Formula; Symmetry; Case; measured; Method; Remark; Bulk modulus [GPa]
HfWC2; P4/mmm; on the lattice of HfNbC2; -; MACE-MPA-0 (machine-learned potential); -; 261
ordered Sn0.25Ge0.125Si0.625; Cmm2; -; -; PET-OMAD-S (machine-learned potential); -; 69
chalcopyrite AgGaSe2; I-42d; -; bulk modulus = 59.8 GPa (chalcopyrite); DFT-PBEsol; -; 61
zinc-blende CdS; F-43m; -; CdS (P63mc): bulk modulus = 61.5 GPa; DFT-PBE; -; 53
cubic CsCdCl3; Pm-3m; -; -; DFT-PBEsol; -; 36
Pd2Ir2GeSi3; Pm; -; -; PET-OMat-S (machine-learned potential); -; 162
Mg2PBr; R3m; -; -; PBE+D3(BJ); -; 32
SrFeNO2; P4/mmm; -; -; PET-OMat-S (machine-learned potential); -; 104
MgCdZnS3; P3m1; -; -; DFT-PBEsol; -; 64
beta-MgCl2; P-3m1; -; -; PBE+D3(BJ); -; 22
Pd2Co3; R-3m; -; -; MACE-MPA-0 (machine-learned potential); -; 181
W2MnFe; P4/mmm; -; -; PET-OMat-S (machine-learned potential); -; 233
PtNiAgCu5; Pmm2; -; -; SevenNet-0 (machine-learned potential); -; 152
Al2NP; P3m1; -; -; PET-OMat-S (machine-learned potential); -; 112
VWCN; Pmn21; -; -; PET-MAD-S 1.6 (machine-learned potential); -; 311
Ga3As2Sb; P3m1; -; -; SevenNet-0 (machine-learned potential); -; 47
B1 HfN; -; -; bulk modulus = 306 GPa (rock salt, from single-crystal elastic constants); DFT-r2SCAN; -; 292
Sc3AlN4; P4/mmm; -; -; PBE+D3(BJ)-ATM; -; 213
SrFeCO2; P4/mmm; -; -; CHGNet 0.3.0 (machine-learned potential); -; 89
face-centered cubic Ir; -; -; bulk modulus = 355 GPa (fcc, 300 K); WC; -; 380
Zn3HgSTe3; P3m1; -; -; Stillinger-Weber (force field); -; 63
ordered SnS0.5Se0.5; R-3m; -; -; DFT-PBEsol; -; 58
wurtzite Si0.5Ge0.5; -; -; -; optB88-vdW; -; 72
rock-salt MgSe; Fm-3m; -; bulk modulus = 62.8 GPa (powder, energy-dispersive X-ray diffraction under pressure); CHGNet 0.3.0 (machine-learned potential); -; 61
TiIn; P4/mmm; -; -; DFT-PBEsol; -; 109
Zn5SSe2Te2; R3m; -; -; SevenNet-l3i5 (machine-learned potential); -; 52
NaAs; P4/mmm; -; -; DFT-PBE; -; 41
InAl3O6; C2/m; -; -; MACE-MPA-0 (machine-learned potential); -; 144
GaP; F-43m; on the lattice of InP; unstrained GaP (zincblende, F-43m): bulk modulus = 91 GPa; DFT-PBE; doubtful; 22
HfGeO4; R-3m; -; HfGeO4 (I41/a): bulk modulus = 242 GPa (high-pressure angle-dispersive powder X-ray diffraction); CHGNet 0.3.0 (machine-learned potential); -; 233
CoPd3; Pm-3m; -; -; MACE-MPA-0 (machine-learned potential); -; 158
rock-salt TlBr; -; -; TlBr (Pm-3m): bulk modulus = 22.5 GPa; DFT-PBE; -; 17